DFT results

Calculations on KHgAs in P6$_{3}$/mmc with r2SCAN+rVV10 yield a V/N of 29.0 Å³/atom. In experiments on KHgAs (P63/mmc), the volume is 29.24 Å³/atom (diffraction). Calculations on Ra$_{2}$ThMoO$_{6}$ in Fm$\bar{3}$m with HSE yield a V/N of 16.3 Å³/atom. With r²SCAN, we obtain for Ca$_{2}$WAl in P$\bar{1}$ a V/N of 30.2 Å³/atom. Calculations on Ga5Ge2Bi in R-3m with r²SCAN yield a V/N of 25.4 Å³/atom. Calculations on Zn4P2S in P43212 with r2SCAN+rVV10 yield a V/N of 18.6 Å³/atom. Calculations on RuV2O6 in Pbcn with r2SCAN+U yield a V/N of 10.0 Å³/atom. With r2SCAN+rVV10, we obtain for Nb$_{3}$Rh$_{2}$As$_{2}$ in C2/m a V/N of 15.9 Å³/atom. With r²SCAN, we obtain for AgZrNSe in Pmmn a V/N of 18.0 Å³/atom.